Simulation summary

[r2SCAN] intermetallic Li2BaPd2 in I4/mmm, no. 139: ρ_calc = 5.64 g/cm3, energy of cohesion = 3.09 eV/atom, Fermi-level density of states = 0.166 per eV per atom
[PBE] Ca3Au4 in Pmma: ρ_calc = 8.61 g/cm3, energy of cohesion = 3.32 eV/atom, Fermi-level density of states = 0.42 per eV per atom
[r2SCAN] rock-salt silver(I,III) oxide: ΔEf = -0.04 eV/atom [lab value: Ag2O2 (P21/c): formation enthalpy -24.3 kJ/mol (single crystal, 298 K)]
[PBE] intermetallic CsY4In5 in P4/mmm, no. 123: atomic volume = 30.0 Å^3/atom
[r2SCAN] intermetallic Gd3Ni in Cmcm, no. 63: total magnetic moment per atom = 5.99 μ_B/atom
[r2SCAN] (210)-oriented intermetallic LiYPtPb surface in F-43m, no. 216: workfunction = 3.18 eV
[r2SCAN] intermetallic PdAg5Cd in Imm2, no. 44: ΔEf = -0.10 eV/atom
[the study of a defect (r²SCAN+rVV10, against HSE06's band edges)] CsNaS2 in P63/mmc, interstitial H: mid-gap defect formation energy in the most favourable chemical-potential limit = 1.03 eV
[r2SCAN] LiTm2AsS2 in P63/mmc, no. 194 (remark: 4f moments left out): total magnetic moment per atom = 0.00 μ_B/atom
[r2SCAN] Ba2MgB6O12 in R-3, no. 148: calculated electronic band gap = 6.10 eV [lab value: optical gap 6.97 eV (single crystal, UV transmission cut-off)]
[r²SCAN+rVV10] lead indium fluoride (PbInF7) in P21, no. 4: ΔEf = -2.40 eV/atom
[r²SCAN+rVV10] magnesium tin chloride (MgSnCl6) in R-3, no. 148: ΔEf = -1.54 eV/atom
[HSE06, with the vacuum from r²SCAN+rVV10] (0001)-oriented Pb2Cd(BO3)2 surface in P-3, no. 147, against: CdTe: HSE06 depth of the valence band maximum below the vacuum level = 5.45 eV, electron affinity χ calculated with HSE06 = 1.16 eV
[r²SCAN+D4] (11-26)-oriented r-boron nitride surface: surface energy γ = 3.24 J/m2
[r2SCAN] Pd3Sb2Se2 in P-3m1, no. 164: ΔEf = -0.36 eV/atom
[r2SCAN] thallium oxyfluoride in P-43m, no. 215: total magnetic moment per atom = 0.00 μ_B/atom
[RPBE] HoNi4Sb2 in P42/mnm, (210) surface: DFT-RPBE adsorption energy E_ads of H = -0.47 eV, RPBE Ead(CH3) = 0.54 eV, RPBE-calculated ΔE_ads(H) − ΔE_ads(CH3) = -1.02 eV
[learned potential, on a structure that it relaxed and DFT didn't] (110)-oriented B2 PdIn surface: E_ads(C) (MLIP relaxation and energy) = 4.47 eV, ΔE_ads of CH3 (ML potential for both geometry optimisation and energy) = 1.14 eV, MLP-predicted Ead of C minus that of CH3 on the MLP-relaxed structure = 3.32 eV
[r2SCAN] scandium copper aluminum silicide (ScCu4Al6Si2) in Immm, no. 71: ρ_calc = 4.58 g/cm3, energy of cohesion = 4.04 eV/atom, Fermi-level density of states = 0.359 per eV per atom
[PBEsol] Si3Ge/Si with Al–P pairs at −1% strain: absolute strain in the barrier layer = 2.09 %
[PBE] H–Si(O)–S–Si–OH dimers at +1.5% strain: steric and strain contribution to the energy = 0.80 eV per dimer, E_ion = 5.64 eV
[VASP (PBEsol with hybrid band edges)] cubic GaN–AlN alloy (30% AlN, [Mg] = 10^16 cm⁻³) grown at 750 °C and anion share 0.7: acceptor ionization energy = 0.222 eV
[HSE06] RbSrCl3 in Pm-3m: calculated smallest direct gap = 6.17 eV
[r2SCAN] intermetallic PuMg2Ni2 in Pmmn, no. 59: maximum local magnetic moment = 4.60 Bohr magnetons, saturation magnetization = 0.00 T, unsigned degree of spin polarisation at EF = 0.0 %, energy change from FM to the most stable non-FM ordering = -8 meV per magnetic atom